Computed values

NpOSe in P4/nmm by r2SCAN+SOC -> net magnetic moment 1.0 μB per atom
Ba-Sr-Zn-Ga compound Ba2SrZn2Ga2 in R-3m, (11-20) surface plane, 9.0 Å thick by DFT (r2SCAN) -> work function 2.7 eV
CdZn5Se4Te2 in Cm, gold on the zinc site (site 5 of 5), 1 of 15 replaced by PBEsol+D3(BJ) (remark: doubtful: it includes the strain energy of another functional's geometry) -> substitution energy 2.1 eV
Pd-Au-Al compound PdAu4Al in Amm2, silver on the palladium site, 1 of 6 replaced by hybrid DFT (HSE06) -> density of states within about 0.4 eV of the Fermi level 0.277 states/eV per atom
NiWP2 in P63/mmc, (10-10) surface, 14.4 Å film by BEEF-vdW (remark: doubtful: it includes the strain energy of another functional's geometry) -> surface energy 1.8 J/m²
Sr-Mg-Zn compound Sr2Mg6Zn3 in P-62m, (10-10) surface plane, 7.4 Å thick by hybrid DFT (HSE06) -> work function 3.2 eV
RbSO2H in C2/m, neutral rubidium vacancy defect (10-fold site), 40-atom simulation cell, with respect to the elemental phases by MACE-MPA-0 (machine-learned potential) -> formation energy 3.7 eV
In2Ga2P3As in Amm2, aluminum on the indium site, 1 of 8 replaced by hybrid DFT (HSE06) -> calculated widest gap near the Fermi level 1.558 eV, calculated gap between filled and empty levels 1.558 eV
Zr5Ta3C4 (zirconium tantalum carbide) in Cm by hybrid DFT (HSE06) -> formation energy -0.7 eV per atom
V3S2 (vanadium sulfide) in I4/mmm, two-dimensional (2D) nanosheet, number of layers: 2 by r2SCAN+D3(BJ) -> mean distance to the nearest neighbour 2.399 Å, height between the outermost atoms 12.49 Å, mean spacing of the layers 7.589 Å
BaAlGe (barium aluminum germanide) in P63/mmc, neutral germanium-on-aluminum antisite, 48-atom simulation cell, with respect to the elemental phases by PET-OMAD-S (machine-learned potential) -> formation energy -0.2 eV
ordered PbS0.5Se0.5 in Cm, arsenic on the sulfur site (site 3 of 3), x_As = 11.1% by mTASK -> calculated widest gap near the Fermi level 1.332 eV, calculated gap between filled and empty levels 0.000 eV [measured: undoped PbS0.5Se0.5 (alloy, Fm-3m): band gap 0.33 eV (300 K)]
W-Pt-Zn compound WPt5Zn4 in P4/mmm, (110) surface plane, 5.9 Å thick by r2SCAN+rVV10 -> surface energy 2.4 J/m²
BaCrO4 in I41/amd, (110) surface, 5.6 Å film by hybrid DFT (HSE06) -> mean distance to the nearest neighbour 1.802 Å, distance between the film's outermost nuclei 4.600 Å, shortest distance between two atoms 1.612 Å
V2CrS6 (vanadium chromium sulfide) in P-1, molybdenum on the chromium site, 1 of 4 replaced by DFT (LDA) -> density of states within about 0.4 eV of the Fermi level 0.518 states/eV per atom, spin polarisation near the Fermi level -7.30 %, net spin moment of the cell 5.055 μB, largest spin moment on one atom 2.164 μB
RuCoCu2 in P4/mmm, (110) surface, 5.3 Å film by DFT (r2SCAN) (remark: doubtful: the cell isn't fully relaxed) -> density of states within about 0.2 eV of the Fermi level 0.729 states/eV per atom, spin polarisation near the Fermi level -48.27 %, largest spin moment on one atom 2.061 μB
Ca4Ga8SnGe3 (calcium gallium tin germanide) in I4/mmm by DFT (PBEsol) -> volume 20 Å³ per atom
In5GaP3As3 in Pm, neutral gallium-on-indium antisite (site 5 of 5), periodic cell with 24 atoms by DD-r2SCANH -> calculated widest gap near the Fermi level 0.723 eV, calculated gap between filled and empty levels 0.723 eV
Hf-Pt-Pd compound HfPt3Pd4 in Immm by BEEF-vdW (remark: doubtful: it includes the strain energy of another functional's geometry) -> formation energy -0.5 eV per atom
TaSe2 in P-6m2, Pd substituting for Ta (site 1 of 3), 1 in 16 by HSE06+D3(BJ) (remark: doubtful: the cells may differ in a second way, such as a distortion that only some of them made, so their differences needn't come from the stated change) -> density of states within about 0.4 eV of the Fermi level 0.360 states/eV per atom
Sr2ZnNBi in P21/m, (010) surface, 4.2 Å film by hybrid DFT (HSE06) -> calculated band gap 0.9 eV
Hf4NiGe4 (hafnium nickel germanide) in C2/m, vanadium on the hafnium site (14-fold site), 1 of 12 replaced by DFT (r2SCAN) -> lattice constant a 9.813 Å, lattice constant b 3.745 Å, lattice constant c 8.816 Å, mean distance from the doped site to its 14 nearest neighbours 3.007 Å, change in volume per atom -1.339 %
BaWN3 (barium tungsten nitride) in C2/m, (010) surface plane, 7.7 Å thick by hybrid DFT (HSE06) -> calculated band gap 1.7 eV
zeta′-Au5Sn, rhodium on the tin site, 1 of 4 replaced by rev-vdW-DF2 -> density of states within about 0.4 eV of the Fermi level 0.388 states/eV per atom
Ca2FeN2 (calcium iron nitride) in C2/m, carbon on the nitrogen site (next to 2 Fe), 1 of 12 replaced by PBEsol+DMFT (remark: not the ground state) -> largest lasting moment of a d shell in the paramagnet 2.708 μB, largest instantaneous moment of a d shell 2.957 μB
Hf4SnSe9Te in Cm, neutral selenium vacancy defect (site 9 of 9), 30-atom simulation cell, with respect to the elemental phases by PET-OMat-S+D3(BJ) (machine-learned potential) -> formation energy 3.1 eV
InGa3TeSe3 in Cm by rVV10 -> shear modulus (Hill average) 14.51 GPa, Young's modulus (Hill average) 37.02 GPa, Poisson's ratio (Hill average) 0.275
Fe-Co-Pt-Ni compound Fe4Co3PtNi2 in P4mm, (110) surface plane, 4.0 Å thick by DFT (r2SCAN) (remark: doubtful) -> work function 4.8 eV
Hf-Mo-Zn compound Hf2MoZn2 in Cmmm, tungsten on the molybdenum site, 1 of 7 replaced by DFT (r2SCAN) -> lattice constant a 3.663 Å, lattice constant b 14.35 Å, lattice constant c 3.368 Å, mean distance from the doped site to its 10 nearest neighbours 2.903 Å, change in volume per atom -0.009 %
Ta-Pt-Ni compound TaPt2Ni in Pmmn, titanium on the tantalum site, 1 of 8 replaced by DFT (r2SCAN) -> lattice constant a 4.426 Å, lattice constant b 5.431 Å, lattice constant c 4.797 Å, mean distance from the doped site to its 12 nearest neighbours 2.724 Å, change in volume per atom -0.401 %
Ti-In-Bi compound Ti5In2Bi in I4/mmm, silver on the indium site, 1 of 8 replaced by DFT (r2SCAN) -> substitution energy 0.8 eV
TaNi2Te3 (tantalum nickel telluride) in P21/m, two-dimensional (2D) nanosheet, number of layers: 2 by rVV10 -> density of states within about 0.2 eV of the Fermi level 0.508 states/eV per atom